r2SCAN+D3(BJ)-ATM predicts that N-Nb2O5 (space group No. 12) (-1.2% equibiaxial strain in (001)) has a V/N of 14 A^3/atom. As measured, unstrained Nb2O5 (C2/c) has a volume of 11.91 Å³/atom (diffraction).
DFT (PBEsol) gives In4Al3NAs6 (space group No. 160) a V/N of 24 A^3/atom.
DFT (PBEsol) predicts that ReMoPSb3 (space group No. 8) has a V/N of 19 A^3/atom.
DFT (r2SCAN) predicts that SrLa2ZrO6 (space group No. 148) has a V/N of 16 A^3/atom.